Computed values

trigonal Ba2 Mn1 Se6 Ti1 [P-3m1, no. 164], +2.25% (0001) biaxial strain, out-of-plane dimension fixed; SCAN (remark: not the ground state); net spin moment: 0.30 μB per atom
orthorhombic Fe1 Mn4 Ni3 [Fmm2, no. 42]; PBEsol+SOC; net spin moment: 0.01 μB per atom
rhombohedral Ge1 Ni1 O3 [R-3, no. 148]; BLYP; net spin moment: 0.40 μB per atom
rhombohedral Ce1 Cl6 Cs1 Rb2 [R3, no. 146]; PBE0; net spin moment: 0.10 μB per atom
rhombohedral F6 Ir1 Pb1 [R-3, no. 148]; vdW-DF-cx; net spin moment: 0.12 μB per atom
Fe3Si [Fm-3m], -3.6% uniaxial strain along [110], other dimensions held; LDA; net spin moment: 1.10 μB per atom [experiment: unstrained Fe3Si (D0_3 (AlFe3 type), Fm-3m): saturation moment per atom 1.21 μB (6.5 K)]
rhombohedral Al3 V1 Zr2 [R-3m, no. 166], [0001] axis strained uniaxially by +1.2%; HSE06; net spin moment: 0.30 μB per atom
tetragonal Ni3 V1 [I4/mmm, no. 139], using the TaNi3 cell parameters; OFR2; net spin moment: 0.00 μB per atom
MnPd2In [Fm-3m]; r2SCAN; net spin moment: 1.11 μB per atom
cubic Fe1 Mn1 V2 [Fm-3m, no. 225]; PBEsol; net spin moment: 0.10 μB per atom
tetragonal Co2 P1 Si1 Y1 [I4mm, no. 107]; r2SCAN+SOC; net spin moment: 0.26 μB per atom
monoclinic Ni1 O6 Zn5 [C2/m, no. 12]; AM05; net spin moment: 0.17 μB per atom
Mn4Pd3Pt [P4/mmm]; r2SCAN (remark: not the ground state); net spin moment: 2.28 μB per atom
cubic Fe1 Ga1 Mn2 [F-43m, no. 216], under biaxial strain of -3% in the (001) plane; r2SCAN (remark: doubtful); net spin moment: 2.05 μB per atom [experiment: unstrained Fe1 Ga1 Mn2 (tetragonal Heusler (D0_22-type), I4/mmm): saturation moment per atom 0.1775 μB (5 K, magnetometry)]
monoclinic Co1 Cr1 Cu2 O4 [C2/m, no. 12]; r2SCAN; net spin moment: 0.00 μB per atom
tetragonal Fe1 Nb2 Ta2 [I4/mmm, no. 139]; LDA; net spin moment: 0.08 μB per atom